compound	space group	system	experiment	functional	remark	result
trigonal La2BaSe3	#164	Te atom occupying a Se lattice site (TeSe) (next to 3 Ba and 3 La), site fraction 1/12	-	SevenNet-0 (machine-learned potential)	-	substitution energy E_sub 0.6 eV
tetragonal Ni3Fe2Mn5	#123	-	-	r²SCAN	doubtful: it relaxed to a cell whose proportions differ from the given one's by over 8%	net magnetic moment μ 2.7 μ_B/atom
cubic Ir3Hf	#221	-	-	HSE	-	theoretical energy band gap 0.0 eV
YPt2Ga	P63/mmc	(11-20) surface, 10.8 Å film	-	GGA-PBEsol	-	surface energy per unit area 1.5 J/m^2
rhombohedral Hf4Ca3SrSb8	#166	-	-	DFT-LDA	-	DOS within ~0.4 eV of EF 0.259 states/eV per atom
trigonal Sn6CuAu2Ni3	#162	-	-	HSE	-	DOS within ~0.4 eV of EF 0.334 states/eV per atom
V6PtIn	Pm-3	Pd substituting for Pt, 1 in 4	-	GGA-PBEsol	-	DOS within ~0.4 eV of EF 1.267 states/eV per atom
monoclinic Zr2Sc2O7(110) slab	#12	10.6 Å slab	-	rigid-ion Morse (force field)	doubtful: the cells may differ in a second way, such as a distortion that only some of them made, so their differences needn't come from the stated change	surface energy per unit area 0.5 J/m^2
monoclinic PdMnO4	#12	neutral O-site vacancy (VO) (next to 2 Mn and 1 Pd), supercell of 36 atoms	-	AK13	not the ground state	total spin magnetic moment of the cell 18 μ_B; maximum site-projected spin moment 3.218 μ_B
hexagonal V2Ta3N5	#187	O atom occupying a N lattice site (O_N) (site 1 of 3), site fraction 1/20	-	SG4	-	DOS within ~0.4 eV of EF 0.136 states/eV per atom
tetragonal PdKCsH4(100) slab	#119	9.1 Å slab	-	PET-MAD-S 1.6 (machine-learned potential)	-	surface energy per unit area 0.2 J/m^2
triclinic Zr2Hf2C3(001) slab	#2	5.6 Å slab	-	MS-B86bl	-	DOS within ~0.2 eV of EF 0.755 states/eV per atom
orthorhombic Al6Ni2CoRu3	#38	neutral Co on the Al site (CoAl) (next to 6 Al, 4 Ni and 4 Ru), supercell of 24 atoms	-	r²SCAN	-	DOS within ~0.4 eV of EF 0.462 states/eV per atom; spin polarization near the Fermi level -16.57 %; total spin magnetic moment of the cell 3.947 μ_B; maximum site-projected spin moment 2.248 μ_B
orthorhombic Mo6Ta5Zr	#71	-	-	r²SCAN	-	average volume per atom 17 Å^3/atom
Sr2CaMoO6	P21/c	Ta substituting for Mo, 1 in 4	undoped Sr2CaMoO6 (P21/c): optical gap = 2.7 eV (at room temperature, from the onset of optical absorption)	r2SCAN0	-	theoretical max. energy gap near EF 3.161 eV; theoretical E_gap (HOMO-LUMO) 1.604 eV; total spin magnetic moment of the cell 1 μ_B; maximum site-projected spin moment 0.273 μ_B
trigonal MnYCsBr6	#149	Ba atom occupying a Cs lattice site (BaCs), site fraction 1/6	-	r²SCAN	-	lattice parameter along the a axis 7.122 Å; lattice parameter c 7.919 Å; average bond length at the dopant site (6 nearest neighbors) 3.331 Å; lattice volume change on a per-atom basis -3.020 %
orthorhombic Ga2Al2La3	#71	-	-	r²SCAN	-	DOS within ~0.4 eV of EF 0.786 states/eV per atom; G_Hill 31.41 GPa; modulus of elasticity (Hill average) 78.58 GPa; ΔE_mix vs. Immm La3Ga4 and Immm La3Al4 1.119 meV per atom; ν_VRH 0.251; polycrystalline longitudinal elastic wave velocity vl 4.218 km/s
orthorhombic ZnIrMg	#74	Au atom occupying an Ir lattice site (AuIr), dopant: Au, 25%	-	HSE12	-	DOS within ~0.4 eV of EF 0.278 states/eV per atom
orthorhombic NbZrO4F	#17	La atom occupying a Zr lattice site (LaZr), site fraction 1/4	-	r²SCAN	-	lattice parameter along the a axis 4.216 Å; cell length b 6.277 Å; lattice parameter c 7.373 Å; average bond length at the dopant site (7 nearest neighbors) 2.398 Å; lattice volume change on a per-atom basis 4.557 %
Heusler AlCo2Ti	-	-	ordered moment = 0.35 μB (for Co)	GGA-PBEsol	-	DOS within ~0.4 eV of EF 0.595 states/eV per atom; spin polarization near the Fermi level 35.63 %; maximum site-projected spin moment 0.547 μ_B
tetragonal NiSc2Mg(110) slab	#123	4.5 Å slab	-	HSE	-	DOS within ~0.2 eV of EF 0.757 states/eV per atom
CsRbAg2ZrTe4	P2	P substituting for Te (site 1 of 2), 1 in 16	-	r²SCAN	-	total spin magnetic moment of the cell 1 μ_B; maximum site-projected spin moment 0.328 μ_B
rhombohedral SnSb2Te4	#166	As atom occupying a Sn lattice site (AsSn), site fraction 1/4	-	rVV10	-	substitution energy E_sub 1.3 eV
cubic Pd2ScY	#225	-	-	HSE	doubtful: it includes the strain energy of another functional's geometry	ΔEf -1.0 eV atom⁻¹
orthorhombic CoZrGe(010) slab	#62	3.9 Å slab	-	optPBE-vdW	-	E_vac − EF 4.5 eV
hexagonal AlCrZrC(11-20) slab	#187	6.1 Å slab	-	r²SCAN	-	DOS within ~0.2 eV of EF 0.559 states/eV per atom; spin polarization near the Fermi level 29.47 %; maximum site-projected spin moment 2.372 μ_B
NbVIr6	P-6m2	-	-	GGA-PBEsol	-	bulk modulus 349 GPa
orthorhombic V2CaO5	#59	La atom occupying a Ca lattice site (La_Ca), site fraction 1/4	-	r2SCAN50	-	theoretical max. energy gap near EF 2.855 eV; theoretical E_gap (HOMO-LUMO) 2.806 eV; total spin magnetic moment of the cell 1 μ_B; maximum site-projected spin moment 1.213 μ_B
rhombohedral NiSrF6(11-20) slab	#166	3.6 Å slab	-	HSE	-	E_vac − E_VBM 10.6 eV
orthorhombic ZrHf2N	#52	-	-	HSE	doubtful: it includes the strain energy of another functional's geometry	ΔEf -1.0 eV atom⁻¹
monoclinic SnY3Te2	#15	P atom occupying a Te lattice site (PTe) (site 2 of 2), site fraction 1/12	-	GAM	doubtful: it includes the strain energy of another functional's geometry	substitution energy E_sub -0.3 eV
A15 PdV3	-	Mo atom occupying a vanadium lattice site (Mo_V), dopant: Mo, 4.17%	-	r²SCAN	-	DOS within ~0.4 eV of EF 1.261 states/eV per atom